Calculated properties

PBE gives Zr2Mo2InTe8 (Imm2) (ε_biax = +0.5% in the (001) plane) an atomic volume of 29.2 Å³/atom.
PBE gives Ta2O5 (Cm) (+4.5% uniaxial strain along [001]) an atomic volume of 13.5 Å³/atom. Experiment gives unstrained Ta2O5 (Pmmm) a volume of 12.73 Å³/atom (diffraction).
SevenNet-0 (machine-learned potential) gives Li2NbPO6 (R3) an atomic volume of 10.0 Å³/atom.
rev-vdW-DF2 gives Pt3TeSe5 (P3m1) (ε_biax = +0.8% in the (0001) plane) an atomic volume of 21.3 Å³/atom.